{"formula": "zinc-blende InSb", "sg": "F-43m", "xc": "HSE06+D3(BJ)-ATM+SOC", "theoretical smallest valence-to-conduction band gap at the same k-point [eV]": 0.154, "measured": "band gap = 0.18 eV (zincblende, 298 K)"}
{"formula": "BaFe2HfO6", "sg": "#155", "xc": "DFT (PBEsol)", "unit-cell edge length a [angstrom]": 5.415, "c-axis length [angstrom]": 13.12, "ρ_calc [g/cm³]": 7.823, "mean NN distance [angstrom]": 2.003}
{"formula": "Ag2AuAsCl6", "sg": "#225", "xc": "PET-MAD-S 1.6 (machine-learned potential)", "ΔEf [eV atom⁻¹]": -0.3}
{"formula": "bixbyite indium oxide", "xc": "HSE06@PBE", "theoretical smallest valence-to-conduction band gap at the same k-point [eV]": 2.334, "measured": "optical gap = 3.75 eV (undoped)"}
{"formula": "Al8N5P3", "sg": "#156", "xc": "PET-OMat-S (machine-learned potential)", "remark": "without LO-TO splitting", "highest Γ-point phonon frequency [1/cm]": 774}
{"formula": "FeSiAs", "sg": "F-43m", "xc": "WC", "DOS within ~0.2 eV of EF [states/eV per atom]": 0.717, "Fermi-surface average of vF [10⁵ m/s]": 3.721}
{"formula": "trinickel aluminide", "sg": "#225", "xc": "DFT (PBE)", "ρ_calc [g/cm³]": 7.397, "mean NN distance [angstrom]": 2.455, "unit-cell edge length a [angstrom]": 5.671, "mean distance between the aluminum site and the 8 closest atoms [angstrom]": 2.455, "measured": "Ni3Al (Pm-3m): density = 7.5 g/cm³"}
{"formula": "ScInGa2O6", "sg": "#146", "case": "(0001) plane strained biaxially by -1.5%", "xc": "r2SCAN meta-GGA", "remark": "doubtful", "hole conductivity effective mass (directional harmonic mean) [mₑ]": 1.899}
{"formula": "Sr2ZrSnS6", "sg": "#164", "case": "at a pressure of 4.5 GPa", "xc": "HSE06 hybrid DFT", "theoretical band gap [eV]": 1.0}
{"formula": "Sr2ZrTiO6", "sg": "I4/m", "case": "-1.5% uniaxial strain along [110]", "xc": "r2SCAN meta-GGA", "cell volume per atom [Å³ per atom]": 13}
{"formula": "hexagonal lithium phosphide", "sg": "#194", "xc": "r2SCAN meta-GGA", "cell volume per atom [Å³ per atom]": 15, "measured": "volume = 14.63 Å³/atom (167 K, diffraction)"}
{"formula": "VCoSi", "sg": "#216", "case": "(001) plane strained biaxially by +3%", "xc": "HSEsol", "theoretical band gap [eV]": 1.2}
{"formula": "Sn2OS", "sg": "P-4m2", "xc": "rev-vdW-DF2", "ΔEf [eV atom⁻¹]": -0.7}
{"formula": "hexagonal FeNiGe", "xc": "PET-OMat-S (machine-learned potential)", "remark": "not the ground state", "ΔEf [eV atom⁻¹]": -0.1}
{"formula": "WSSe", "sg": "#160", "xc": "PBE+D3(BJ)", "remark": "without LO-TO splitting", "highest Γ-point phonon frequency [1/cm]": 417, "measured": "WSSe (Janus 2H-type monolayer, P3m1): highest zone-centre phonon = 423 cm⁻¹ (monolayer, 10 K, Raman)"}
{"formula": "MgZnSe2", "sg": "#166", "xc": "vdW-DF-cx", "remark": "doubtful", "hole conductivity effective mass (directional harmonic mean) [mₑ]": 0.560}
{"formula": "Pb3STe2", "sg": "#139", "case": "-2.4% [001] uniaxial strain", "xc": "DFT (PBE)", "cell volume per atom [Å³ per atom]": 33}
{"formula": "Be3ZnO4", "sg": "#6", "xc": "GW (G0W0@PBE)", "theoretical band gap [eV]": 6.1}
{"formula": "SrFe2ZrO6", "sg": "#155", "xc": "DFT (PBE)", "ΔEf [eV atom⁻¹]": -2.1}
{"formula": "magnesium titanate", "sg": "#221", "case": "at a pressure of 8 GPa", "xc": "BLYP", "cell volume per atom [Å³ per atom]": 11, "measured": "MgTiO3 (R-3) at ambient pressure: volume = 10.25 Å³/atom (diffraction)"}
{"formula": "alpha-cesium chloride", "case": "(111) plane strained biaxially by -1.5%", "xc": "DFT (PBE)", "remark": "without LO-TO splitting", "highest Γ-point phonon frequency [1/cm]": 84, "measured": "CsCl (Pm-3m): highest zone-centre phonon = 101 cm⁻¹ (film, far-infrared transmission)"}
{"formula": "Pb2ScTaO6", "sg": "Amm2", "xc": "SevenNet-0 (machine-learned potential)", "cell volume per atom [Å³ per atom]": 14}
{"formula": "Ag3Sb", "sg": "#187", "case": "(0001) plane strained biaxially by -2%", "xc": "DFT (PBEsol)", "cell volume per atom [Å³ per atom]": 19, "measured": "unstrained Ag3Sb (Pmm2): volume = 18.69 Å³/atom (diffraction)"}
{"formula": "Mg3ZnS4", "sg": "#65", "case": "at a pressure of 6 GPa", "xc": "DFT (PBEsol)", "enthalpy difference with respect to the R-3m structure [meV/atom]": 3.47}